Simulation summary

1. GaAlInP₃ in Cm: PBEsol density 3.850 g/cm^3, avg. NN distance rNN 2.386 Å, length of lattice vector a 13.71 Å, b 7.916 Å, length of lattice vector c 9.678 Å, angle β between the conventional lattice vectors a and c 90.04 deg
2. MgCu2-type SrAl2 in Fd-3m: PBEsol density 3.423 g/cm^3, avg. NN distance rNN 3.062 Å, length of lattice vector a 8.191 Å, mean distance between the strontium site and the 16 closest atoms 3.433 Å; vs measured: a = 8.325 Å; SrAl2 (orthorhombic, Imma): density 3.12 g/cm³
3. Co₆Cd₂CN in P4/mmm: PBE density 8.811 g/cm^3, avg. NN distance rNN 2.081 Å, length of lattice vector a 3.844 Å, length of lattice vector c 7.708 Å, mean distance between the cobalt site and the 2 closest atoms 1.924 Å
4. molybdenum monoarsenide in I4₁md: LDA density 9.043 g/cm^3, avg. NN distance rNN 2.525 Å, length of lattice vector a 3.312 Å, length of lattice vector c 11.44 Å, mean distance between the molybdenum site and the 6 closest atoms 2.528 Å